Y2O2S (P63/mmc)
functional: DFT-r2SCAN
energy of formation: -3.56 eV per atom

LaZr3Al8 (P3m1, No. 156)
functional: r2SCAN+D3(BJ)
density of states within about 0.4 eV of the Fermi level: 0.385 states/eV per atom

Y4AgZn (P4/mmm, No. 123)
functional: DFT-r2SCAN
energy of formation: -0.22 eV per atom

IrPdCuGa (F-43m, No. 216), under 5 GPa pressure
functional: DFT-HSE06
remark: without LO-TO splitting
top optical phonon: 226 cm⁻¹

ZnTaVO6 (P1, No. 1), +3% biaxial strain in (001), no Poisson relaxation
functional: HSE12
computed smallest direct gap: 4.567 eV

HfSn2S4Se2 (Cm, No. 8), biaxial ε∥ = -2.4%, (001) plane
functional: PBEsol0
computed band gap: 1.69 eV

Ca3GaO (Pm-3m, No. 221), biaxial ε∥ = -0.8%, (001) plane
functional: DFT (LDA)
remark: doubtful: the k-mesh, or the interpolation on it, may be too coarse
volume: 20.1 Å³ per atom

Ga2AlP2Sb (P3m1, No. 156)
functional: DFT-r2SCAN
remark: without LO-TO splitting
top optical phonon: 426 cm⁻¹

CsVSe3 (C2221)
functional: DFT-HSE06
remark: without LO-TO splitting
top optical phonon: 388 cm⁻¹

ε-InSe (P-6m2), +0.5% uniaxial strain along [11-20]
functional: RS-DDH
computed smallest direct gap: 1.168 eV
experiment: unstrained InSe (P-6m2): band gap 1.31 eV (4 K, near-band-edge photoluminescence peak)

Sr5Ga (P4/mmm, No. 123)
functional: DFT (LDA)
density of states within about 0.2 eV of the Fermi level: 1.103 states/eV per atom

CsLiZnTe2 (I-4m2)
functional: DSH
computed smallest direct gap: 3.080 eV

Rb3AuI2 (Immm, No. 71)
functional: PET-MAD-S 1.6 (machine-learned potential)
volume: 47.6 Å³ per atom

SrAg5 (P6/mmm, No. 191), lattice fixed to that of SrMg5
functional: HISS
remark: without LO-TO splitting
top optical phonon: 82 cm⁻¹

ZrVAl2 (I4/mmm, No. 139)
functional: WC
density of states within about 0.2 eV of the Fermi level: 0.608 states/eV per atom
mean Fermi velocity: 3.802 10⁵ m/s

MnFeNi (Imm2, No. 44)
functional: DFT-r2SCAN
density of states within about 0.2 eV of the Fermi level: 0.737 states/eV per atom
mean Fermi velocity: 3.198 10⁵ m/s
spin polarisation near the Fermi level: -65.19 %
largest spin moment on one atom: 3.393 μB

PbHgSSe (P6_3mc, No. 186), under 1 GPa pressure
functional: DFT-HSE06
computed smallest direct gap: 1.534 eV

Ta2Si3C4Ge (I-4m2, No. 119), biaxial ε∥ = -4.5%, (110) plane
functional: PET-OMat-S (machine-learned potential)
remark: without LO-TO splitting
top optical phonon: 740 cm⁻¹

Y2Sc3N5 (C2/m, No. 12)
functional: PET-MAD-S 1.6 (machine-learned potential)
bulk modulus: 163 GPa

PdCu2 (C2/m, No. 12), under 8 GPa pressure
functional: PET-OMat-S (machine-learned potential)
lowest optical phonon at the zone centre (negative if imaginary): 114.7 cm⁻¹

Ca2Os2Ge2C (C2/m, No. 12), shear strain of +3.6% between the [010] and [001] directions
functional: HISS
computed band gap: 0.00 eV

Ti2Mo2C3 (C2/m)
functional: OFR2
remark: doubtful: it includes the strain energy of another functional's geometry
energy of formation: -0.67 eV per atom

InCrO2 (R-3m, No. 166)
functional: DFT-PBEsol
density of states within about 0.2 eV of the Fermi level: 0.322 states/eV per atom
mean Fermi velocity: 2.467 10⁵ m/s
shear modulus (Hill average): 58.07 GPa
Young's modulus (Hill average): 152.3 GPa
elastic constant C11: 249.0 GPa
elastic constant C12: 103.5 GPa

VCrPt4 (Pmmm, No. 47)
functional: DFT-PBEsol
bulk modulus: 266 GPa

pyrite-type GeN2 (Pa-3, No. 205), under 20 GPa pressure
functional: TASK
computed band gap: 4.11 eV

GaBP2 (P-4m2), at 4 GPa
functional: DFT-HSE06
computed smallest direct gap: 1.378 eV

Rh2Ni3 (I4/mmm, No. 139)
functional: DFT-PBEsol
lowest optical phonon at the zone centre (negative if imaginary): 111.4 cm⁻¹

Ag2Au4In (Cm, No. 8)
functional: DFT-r2SCAN
density of states within about 0.4 eV of the Fermi level: 0.267 states/eV per atom
highest zone-centre vibration of the computed cell: 137.7 cm⁻¹
energy of mixing from Ag6In and Au6In in the C2/m structure: -53.30 meV/atom

KNaLiSb (R3m, No. 160)
functional: DFT-r2SCAN
computed band gap: 0.62 eV

SrNiSi (P4/nmm, No. 129)
functional: DFT-HSE06
density of states within about 0.2 eV of the Fermi level: 0.539 states/eV per atom

LuZnPO (R-3m, No. 166), uniaxial strain ∥ [1-100]: -0.8%
functional: DFT-PBEsol
remark: doubtful
static permittivity: 18.7

Mg2CdZnSe4 (P-42m, No. 111)
functional: SevenNet-0 (machine-learned potential)
volume: 26.8 Å³ per atom